Calculated properties

We ran hybrid DFT (HSE06) on monoclinic TlLa2NaSe3S in Pm, No. 6 and found that its mean atomic volume is 30.2 A^3/atom.
We ran MACE-MPA-0 (machine-learned potential) on Y4PtCu3 in Pmm2 and found that its mean atomic volume is 22.1 A^3/atom.
When C40 VSi2 in P6422 is calculated with DFT (PBEsol), the mean atomic volume is 12.5 A^3/atom. Measurements on VSi2 (P6422) find a volume of 12.82 Å³/atom (diffraction).
When cubic WTa6Ti in Pm-3, No. 200 is calculated with DFT (PBEsol), the mean atomic volume is 17.5 A^3/atom.
We ran PET-OMAD-S (machine-learned potential) on monoclinic Pb6S5Se in C2/m, No. 12 and found that its mean atomic volume is 26.2 A^3/atom.
We ran HISS on tetragonal V3Ti5N2 in I4/mmm, No. 139 and found that its mean atomic volume is 13.2 A^3/atom.
When tetragonal Na2Cs2SeTe in P4mm, No. 99 is calculated with DFT (PBEsol), the mean atomic volume is 35.8 A^3/atom.
When monoclinic Al2InSe3 in C2/m, No. 12 is calculated with r2SCAN+D3(BJ), the mean atomic volume is 26.6 A^3/atom.
When tetragonal Rb2SiH5F in I4mm, No. 107 is calculated with hybrid DFT (HSE06), the mean atomic volume is 15.6 A^3/atom.
When Pd2Cu in I4/mmm is calculated with DFT (PBEsol), the mean atomic volume is 13.5 A^3/atom.
We ran r2SCAN+SOC on rhombohedral ZnAg2Sr in R-3m, No. 166 and found that its mean atomic volume is 24.2 A^3/atom.
We ran DFT (PBEsol) on tetragonal AlAgMg2Se4 in I-42m, No. 121 and found that its mean atomic volume is 25.1 A^3/atom.